Calculated properties

DFT (r2SCAN) predicts that Pb3Ti5 in P63/mcm (+2.4% uniaxial strain along [0001], other dimensions held) has an average nearest-neighbor distance ⟨dNN⟩ of 2.798 Å, a min. Pb–1NN distance of 2.787 Å and a maximum distance from Pb to its first-shell neighbors of 3.359 Å.
hybrid DFT (HSE06) gives LiSc2OsO6 in P21/c a calculated VBM–CBM gap of 1.90 eV.
As measured, C7BrF4N (Pna21) at ambient pressure has a volume of 14.34 Å³/atom (180 K, diffraction). PET-OMAD-S+D3(BJ) (machine-learned potential) gives C7BrF4N in Pna21 (at 3 GPa) a mean atomic volume of 11.8 Å^3/atom.
SCAN+rVV10 predicts that In2O2Te in I4/mmm (on the lattice of Bi2O2Te) has a DOS near EF (about ±0.2 eV) of 0.392 states/eV per atom.
DFT-PBEsol predicts that KNi2Sb2P2 in Immm (+1.5% shear strain between [010] and [001]) has a DOS near EF (about ±0.2 eV) of 0.415 states/eV per atom, an E_strain of 0.310 meV per atom and a stress in shear of 0.261 GPa.
DFT-PBEsol predicts that TeS in P1 has a lattice parameter a of 4.059 Å, a length of lattice vector b of 4.194 Å, a unit cell dimension c of 10.46 Å, a crystallographic density Dx of 5.059 g cm⁻³, an average nearest-neighbor distance ⟨dNN⟩ of 2.379 Å and a shortest Te–X distance (X any atom) of 2.506 Å.
DFT-PBEsol gives MoTa6 in I4/mmm (-3% biaxial strain in the (110) plane) a DOS near EF (about ±0.2 eV) of 1.128 states/eV per atom, an E_strain of 30.68 meV per atom and an average in-plane stress (tensile positive) of -10.42 GPa.
DFT (r2SCAN) gives Fe3CrTa4 in I4/mmm (I4/mmm order with 42% unlike pairs) (remark: doubtful) a mean atomic volume of 14.4 Å^3/atom.
SevenNet-l3i5+D3(BJ) (machine-learned potential) predicts that ZnCaAs in C2/m has a mean atomic volume of 22.3 Å^3/atom.
optB88-vdW gives C5BCl2MnO5 in Fdd2 (at 2 GPa) an electron effective mass of 1.87 mₑ.
Experiment gives FeTiSi (ordered Fe2P-type superstructure, orthorhombic, Ima2) a density of 5.51 g/cm³ (X-ray density). DFT-PBEsol predicts that FeTiSi in P63/mmc has a crystallographic density Dx of 5.872 g cm⁻³, an average nearest-neighbor distance ⟨dNN⟩ of 2.433 Å, a lattice parameter a of 4.052 Å, a unit cell dimension c of 5.244 Å and an average Si-site bond length (11 nearest neighbors) of 2.577 Å.
DFT (r2SCAN) gives Ga4AsSb3 in I-42m a formation energy of -0.27 eV/atom.
DFT (LDA) predicts that Sc2Si4O11 in P-1 (-1.6% uniaxial strain along [100]) has an electron effective mass of 1.80 mₑ.
r2SCAN+rVV10 gives MoRuSi in P-6m2 a formation energy of -0.34 eV/atom.
SCAN+rVV10 predicts that TiSnPtSe6 in P312 (at 8 GPa) has a mean atomic volume of 20.6 Å^3/atom.
In the lab, unstrained CdS (phase not stated) shows a hole mass of 0.8 m_e (weighted average). WC gives CdS in P3m1 (on the lattice of HgS) a hole eff. mass (directional harmonic avg.) of 0.296 mₑ.